chalcopyrite CdGeAs2 by DFT-HSE06 => computed E_gap 0.4 eV [experimental value: band gap = 0.53 eV (0 K)]
1T-SnSe2 (space group P-3m1, #164), under uniaxial strain of +1.5% in the [11-20] direction by HSE06+D3(BJ) => computed E_gap 1.0 eV [experimental value: unstrained SnSe2 (1T layered hexagonal (trigonal), P-3m1): band gap = 1.0 eV (optical absorption)]
tetragonal SrHfO3 (space group I4/mcm), -0.75% biaxial strain in the (110) plane by DFT-PBEsol => computed E_gap 4.1 eV [experimental value: unstrained SrHfO3 (cubic perovskite, Pm-3m): band gap = 6.1 eV]
AsF4 (space group P1, #1), P = 6 GPa by DD-r2SCANH+SOC => computed E_gap 8.3 eV
CoCuTi2 (space group Imm2, #44), fixed CoCuAl2 cell by DFT-HSE06 => computed E_gap 0.0 eV
CaNa2SiSTe3 (space group Cm, #8) by DD-PBE0 => computed E_gap 2.1 eV
Ga4NSb3 (space group Pmm2, #25) by DFT-HSE06 => computed E_gap 0.0 eV
CoC2N2S2 (space group P-1, #2) by GW (G0W0 from r2SCAN) => computed E_gap 1.6 eV [experimental value: CoC2N2S2 (C2/m): band gap = 3.2 eV (powder, diffuse reflectance)]
GaBAs2 (space group R3m, #160), P = 7.5 GPa by TASK => computed E_gap 0.8 eV
LaYCu2Ga2 (space group P-3m1), on the lattice of LaYCu2Si2 by optB86b-vdW => computed E_gap 0.0 eV
CaCu4Zn2 (space group I4/mmm, #139) by N12 => computed E_gap 0.0 eV
Al2BP3 (space group P3m1, #156), P = 6 GPa by PBE0 => computed E_gap 2.3 eV
NbWIr2 (space group Pmmm, #47) by DFT-HSE06 => computed E_gap 0.0 eV
Au3NbSe2Te2 (space group Cmm2, #35) by rSCAN => computed E_gap 1.0 eV
AuAgCl6 (space group P312, #149) by PBE0 => computed E_gap 1.5 eV
MgBiO3 (space group R3) by MS0 => computed E_gap 1.0 eV
Sr2AsCl (space group R-3m, #166), biaxially strained by +3% in the (0001) plane by DFT-HSE06 => computed E_gap 2.1 eV
K2ScRuO6 (space group Amm2, #38), fixed K2TiRuO6 cell by PBEsol+DMFT => computed E_gap 0.0 eV
SrLa2YRu (space group P4/mmm, #123) by DFT-PBEsol => computed E_gap 0.0 eV
Mg3CdSSeTe2 (space group Cm), at 3 GPa by HSEsol => computed E_gap 2.4 eV
ordered BaS0.25Se0.75 (space group Cmmm, #65), biaxially strained by -2.4% in the (100) plane by r2SCAN+SOC => computed E_gap 2.2 eV
NaSrInF6 (space group P312, #149) by optB88-vdW => computed E_gap 5.1 eV
CdInAlO4 (space group Imma, #74), fixed MgInAlO4 cell by DFT-r2SCAN => computed E_gap 2.4 eV
RaAlInTe4 (space group I222, #23), under uniaxial strain of -1.2% in the [100] direction by DFT-HSE06 => computed E_gap 1.9 eV